Crystal	Space group	experiment	Method	Result
witherite (barium carbonate)	-	volume 15.19 Å³/atom (diffraction)	GGA-PBE	volume 16.3 A^3/atom
CsYCd3Te5	R3m, No. 160	-	r²SCAN	formation energy -0.99 eV/atom
HgW2Cl6	Fm-3m, No. 225	-	r2SCAN+rVV10	formation energy -0.53 eV/atom
RbCu2P	Fd-3m, No. 227	-	HSEsol	volume 30.1 A^3/atom